compound; space group; case; method; remark; result; experiment
Ag4Zn7BeIn4Te16; I-4; -; HSEsol; -; computed energy band gap 1.6 eV; -
Zr2TiO6; P42/mnm; (110) face; DFT-r2SCAN; -; ionization potential 7.6 eV; -
melilite-type Ca2CoSi2O7; -; (001) face; DFT-r2SCAN; -; surface energy 1.1 J/m2; -
Ti2Be2Ga; Cmmm; (001) face, slab: large; the study of adsorption in BEEF-vdW (on RPBE's structures); -; BEEF-vdW ensemble uncertainty in the H adsorption energy 0.10 eV; -
Cu2IrO5; C2/c; (20-1) face; DFT-r2SCAN; -; surface energy 0.9 J/m2; -
CaY3; P-6m2; -; r2SCAN+rVV10; -; "calculated density 3.65 g cm⁻³; E_hull (compound itself excluded from the hull) 40 meV per atom; cohesive energy per atom 3.77 eV atom⁻¹; D(EF) 0.73 per eV per atom"; -
SrRhSn4; Cmcm; -; r2SCAN+rVV10; -; B0 69 GPa; -
CaMg4Au2; P42/mnm; -; DFT-r2SCAN; -; B0 56 GPa; -
FeCo7; Fm-3m; (111) face; RPBE; -; DFT (RPBE) adsorption energy for Cl* -1.171 eV; -
Ag2Al2SeS3; C2; -; r2SCAN+rVV10; no self-trapped carrier was found; self-trapping energy EST of a hole 0.00 eV; -
HfNbC2; R-3m; neutral C vacancy, C-rich; DFT-r2SCAN; -; defect formation enthalpy ΔHf 0.8 eV; -
Ti3GeC2 MAX phase; -; -; DFT-r2SCAN; -; V/N 12 Å³/atom; -
La3GaO6; Cmc21; interstitial C; r2SCAN, against HSE06's band edges; -; "donor level below the CBM 2.34 eV; acceptor CTL w.r.t. VBM 3.19 eV; deepest defect level measured from the nearest band edge 2.34 eV"; -
Zn2FeTi2AsP6O24; R3; -; r2SCAN+U; the magnetic order is undecided; "max. atomic moment 3.97 μB; spontaneous magnetization 0.13 T; FM stabilisation energy against the most favourable competing order 0.0 meV per magnetic atom"; -
Cs3SnTe3; C2/c; (111) face; r2SCAN+rVV10; -; surface energy 0.2 J/m2; -
Ni3Pt2; Cmmm; (511) face, slab: large; DFT-r2SCAN; -; ΔE_CO* (r2SCAN) -1.717 eV; -
rhombohedral indium(II) selenide; -; -; r2SCAN+rVV10; -; "rigidity modulus 16 GPa; modulus of elasticity in tension 40 GPa"; -
Pr2NiGa12; P4/nbm; -; DFT-r2SCAN; -; V/N 19 Å³/atom; -
HoAl3; Pm-3m; -; DFT-r2SCAN; -; "calculated density 5.44 g cm⁻³; E_hull (compound itself excluded from the hull) 7 meV per atom; D(EF) 0.27 per eV per atom"; density = 5.324 g/cm³ (cubic, X-ray density)
Ni2GaGe3; C2221; (110) surface, no spin; DFT-r2SCAN; -; surface energy 1.1 J/m2; -
MgCrO4 (magnesium chromate(VI)); C2/m; -; DFT-HSE06; -; computed min. direct gap 3.78 eV; -
X2-lutetium monosilicate; C2/c; -; DFT-r2SCAN; -; V/N 13 Å³/atom; volume = 12.86 Å³/atom (293 K, diffraction)
Sn3S4; C2/m; (001) face; the study of adsorption in HSE06+D4 (starting from r2SCAN+rVV10's structures); -; adsorption energy E_ads of CO calculated using HSE06 with the D4 dispersion correction -0.21 eV; -
Sr2Mn2O5; Pbam; -; DFT-r2SCAN; -; magnetic moment per atom 0.0 μB/atom; -